When MgZnO2 (space group I-42d) (+1.5% biaxial strain in the (001) plane, other dimensions held) is calculated with PBEsol, the mean distance to the closest neighbouring atom is 1.992 Å, the shortest O nearest-neighbour distance is 1.989 Å and the maximum first-shell O–neighbour separation r_max is 2.000 Å.
We ran LDA+SOC on AlB2NSb2 (space group P3m1) and found that its DOS within ~0.2 eV of E_F is 0.082 states/eV per atom.
When Ru3CuAl4 (space group P2/m) is calculated with r2SCAN, the E_form is -0.55 eV/atom.
When C18H14O2Se2 (space group P-1) (+3% biaxial strain in the (001) plane, other dimensions held) is calculated with r²SCAN+D4 (remark: doubtful), the electron effective mass is 1.11 m0.
We ran HSE06 on BaWO4 (barium tungsten oxide) (space group Cmcm) and found that its calculated minimum direct energy gap is 3.436 eV.
When Cs2NpI6 (space group Fm-3m) is calculated with MACE-MPA-0+D3(BJ) (machine-learned potential), the polycrystalline shear modulus in the Voigt-Reuss-Hill approximation is 6.59 GPa, the Young's modulus (Voigt–Reuss–Hill average) is 16.69 GPa, the C11 is 17.94 GPa, the C12 is 8.83 GPa, the C44 is 8.45 GPa and the ν (Hill average) is 0.266.
We ran r²SCAN+rVV10+SOC on C14H24Sn2 (space group C2/m) (on the lattice of C14H24Ge2) and found that its calculated minimum direct energy gap is 4.758 eV.
We ran HSE06 on ordered In0.5Al0.25Ga0.25Se (space group P1) (+0.8% (010) biaxial strain) and found that its calculated VBM–CBM gap is 0.71 eV.
When ordered TiTa0.5Nb0.5CuAl5 (space group I4/mmm) is calculated with MACE-MPA-0 (machine-learned potential), the E_form is -0.29 eV/atom.
When NiPtSi2 (space group Pmc2_1) is calculated with r2SCAN, the ρ_calc is 9.561 g cm⁻³, the mean distance to the closest neighbouring atom is 2.316 Å, the lattice parameter along the a axis is 3.453 Å, the unit-cell edge length b is 5.811 Å, the lattice parameter c is 5.365 Å and the average of the 10 shortest interatomic distances from the Ni site is 2.529 Å.
As measured, C10H8N2S2 (P21/c) at ambient pressure has a volume of 10.94 Å³/atom (153 K, diffraction). We ran r²SCAN+D3(BJ) on C10H8N2S2 (space group P2_1/c) (at 1 GPa) and found that its atomic volume is 9.9 Å^3/atom.
When MgPbP2 (space group I-42d) is calculated with GLLB-SC, the calculated minimum direct energy gap is 1.268 eV.
When C6H11I3N2O (space group P2_1/c) is calculated with B3LYP, the calculated minimum direct energy gap is 3.250 eV.
We ran AM05 on ordered Sr0.5Ca0.5MgAg2 (space group Pmm2) and found that its calculated VBM–CBM gap is 0.00 eV.
Measurements on Ge2N2O (phase not stated) find a refractive index of 1.8 (film, GeO2 layer nitrided by long ammonia anneal). When Ge2N2O (space group Cmc2_1) (uniaxial ε_[100] = +1.5%, ε_⊥ = 0) is calculated with HSE06+BSE, the refractive index n at 589 nm with electron-hole interaction is 2.089.
When Nb3W4Mo (space group I4/mmm) (at 2.5 GPa) is calculated with PBEsol, the DOS within ~0.4 eV of E_F is 0.509 states/eV per atom.
We ran HSE06 on La8Sb3As2S3 (space group C2/m) (+0.5% uniaxial strain along [001]) and found that its DOS within ~0.4 eV of E_F is 0.301 states/eV per atom, its strain energy is 0.198 meV per atom and its stress along the uniaxial loading direction (positive for tension) is 0.425 GPa.
When AsS (arsenic(II) sulfide) (space group C2/c) (at 1.5 GPa) is calculated with rev-vdW-DF2 (remark: doubtful), the electron effective mass is 0.53 m0.
We ran LDA on ZrPtS4 (space group P2/m) (under biaxial strain of +2% in the (100) plane, other dimensions fixed) (remark: doubtful) and found that its harmonic mean of the directional hole effective masses is 0.702 m0.
When ordered Be2ZnSe2.5Te0.5 (space group P3m1) is calculated with PBEsol, the electron effective mass is 0.20 m0.
We ran r2SCAN on Ge7C (space group P-43m) (-0.8% (111) biaxial strain) and found that its DOS within ~0.2 eV of E_F is 0.066 states/eV per atom, its strain energy is 1.777 meV per atom and its average in-plane normal stress (+ tensile, − compressive) is -1.710 GPa.
When Sr2ScRuO6 (space group P-1) (in the unit cell of Sr2LaRuO6) is calculated with PBEsol, the absorption edge at α = 10 μm⁻¹ is 1.490 eV, the reflectivity R(λ = 589 nm) is 32.27 %, the refractive index n (λ = 589 nm) is 2.718, the k at 589 nm is 1.493, the refractive index n (λ = 193 nm) is 1.711 and the k at 193 nm is 1.425.
We ran HSE06 on In2AlGa5P6Sb2 (space group Pm) and found that its calculated minimum direct energy gap is 0.405 eV.
When Al3Ga3S6TeSe2 (space group Cm) (+1% (001) biaxial strain) is calculated with TASK, the harmonic mean of the directional hole effective masses is 0.835 m0.
When Pd5AuIn4 (space group P4/mmm) (+3% (100) biaxial strain) is calculated with MACE-MPA-0 (machine-learned potential), the strain energy is 2.736 meV per atom and the average in-plane normal stress (+ tensile, − compressive) is 0.978 GPa.
When MoRuIrO6 (space group P-3m1) (at 6 GPa) is calculated with r2SCAN, the ΔV/V is -1.869 %.
When Sn2PtSe6 (space group P-3m1) is calculated with M06-2X, the calculated VBM–CBM gap is 2.61 eV.
We ran PBEsol on Nb2MnRu3 (space group P4/mmm) (remark: not the ground state) and found that its ρ_calc is 10.19 g cm⁻³, its mean distance to the closest neighbouring atom is 2.662 Å, its lattice parameter along the a axis is 3.132 Å, its lattice parameter c is 9.041 Å and its average of the 14 shortest interatomic distances from the Nb site is 2.872 Å.
We ran HSE06+D3(BJ) on C18H10F2N2O4 (space group P-1) (at 2 GPa) and found that its DOS within ~0.4 eV of E_F is 0.069 states/eV per atom.
When Hf2Ti2SnS10 (space group C2/m) is calculated with r²SCAN+D3(BJ) (remark: doubtful), the electron effective mass is 0.75 m0.
When Sr2Ca4SeTe5 (space group C2/m) (uniaxially strained by +2% along [010]) is calculated with HSE06, the lattice parameter along the a axis is 7.828 Å, the unit-cell edge length b is 13.89 Å, the lattice parameter c is 7.823 Å, the ρ_calc is 4.367 g cm⁻³, the mean distance to the closest neighbouring atom is 3.150 Å and the shortest Te nearest-neighbour distance is 3.183 Å.
When U2Ta (space group I4/mmm) is calculated with optPBE-vdW, the atomic volume is 20.4 Å^3/atom.